Simulation summary

Within the Hubbard-I limit (on PBEsol, with multiplets scaled to measurement), Sm2Bi (Pnma, #62) is found to have a height of the empty 4f level above the Fermi level of 0.40 eV and a valence of the lanthanide in the Hubbard-I limit of 3.
Sm5Ge3C (P63/mcm, #193) was studied in the Hubbard-I limit (on PBEsol, with multiplets scaled to measurement), where its height of the empty 4f level above the Fermi level equals 1.48 eV and its valence of the lanthanide in the Hubbard-I limit equals 3.
Sm3Tl5 (Cmcm) was studied in the Hubbard-I limit (on PBEsol, with multiplets scaled to measurement), where its height of the empty 4f level above the Fermi level equals 0.56 eV and its valence of the lanthanide in the Hubbard-I limit equals 3.
La3SmAl2 (P21/m, #11) was studied in the Hubbard-I limit (on PBEsol, with multiplets scaled to measurement), where its height of the empty 4f level above the Fermi level equals 0.61 eV and its valence of the lanthanide in the Hubbard-I limit equals 3.
Sm2MgSi2 (P4/mbm) was studied in the Hubbard-I limit (on PBEsol, with multiplets scaled to measurement), where its height of the empty 4f level above the Fermi level equals 1.46 eV and its valence of the lanthanide in the Hubbard-I limit equals 3.
Sm3Bi (Pm-3m, #221) was studied in the Hubbard-I limit (on PBEsol, with multiplets scaled to measurement), where its height of the empty 4f level above the Fermi level equals 0.50 eV and its valence of the lanthanide in the Hubbard-I limit equals 3.
Within the Hubbard-I limit (on PBEsol, with multiplets scaled to measurement), SmGa4 (I4/mmm, #139) is found to have a height of the empty 4f level above the Fermi level of 0.05 eV and a valence of the lanthanide in the Hubbard-I limit of 3.
Within the Hubbard-I limit (on PBEsol, with multiplets scaled to measurement), LaSmSb (I4/mmm, #139) is found to have a height of the empty 4f level above the Fermi level of 0.55 eV and a valence of the lanthanide in the Hubbard-I limit of 3.
SmZn2Ga2 (I4/mmm, #139) was studied in the Hubbard-I limit (on PBEsol, with multiplets scaled to measurement), where its height of the empty 4f level above the Fermi level equals 1.05 eV and its valence of the lanthanide in the Hubbard-I limit equals 3.
Within the Hubbard-I limit (on PBEsol, with multiplets scaled to measurement), SmSbSe (P4/nmm, #129) is found to have a height of the empty 4f level above the Fermi level of 1.53 eV and a valence of the lanthanide in the Hubbard-I limit of 3.
Within the Hubbard-I limit (on PBEsol, with multiplets scaled to measurement), SmCd2Ga2 (Imma, #74) is found to have a height of the empty 4f level above the Fermi level of 1.10 eV and a valence of the lanthanide in the Hubbard-I limit of 3.
Within the Hubbard-I limit (on PBEsol, with multiplets scaled to measurement), SmMo2Al4 (I4/mmm, #139) is found to have a height of the empty 4f level above the Fermi level of 1.48 eV and a valence of the lanthanide in the Hubbard-I limit of 3.
CaSm3C (R3m, #160) was studied in the Hubbard-I limit (on PBEsol, with multiplets scaled to measurement), where its height of the empty 4f level above the Fermi level equals 1.07 eV and its valence of the lanthanide in the Hubbard-I limit equals 3.
Within the Hubbard-I limit (on PBEsol, with multiplets scaled to measurement), La5Sm3Mg2Cu2 (F-43m, #216) is found to have a height of the empty 4f level above the Fermi level of 0.45 eV and a valence of the lanthanide in the Hubbard-I limit of 3.
Sm3ZrSb5 (P63/mcm) was studied in the Hubbard-I limit (on PBEsol, with multiplets scaled to measurement), where its height of the empty 4f level above the Fermi level equals 0.92 eV and its valence of the lanthanide in the Hubbard-I limit equals 3.
Within the Hubbard-I limit (on PBEsol, with multiplets scaled to measurement), Sm7Cd6Si2 (Cmmm, #65) is found to have a height of the empty 4f level above the Fermi level of 0.64 eV and a valence of the lanthanide in the Hubbard-I limit of 3.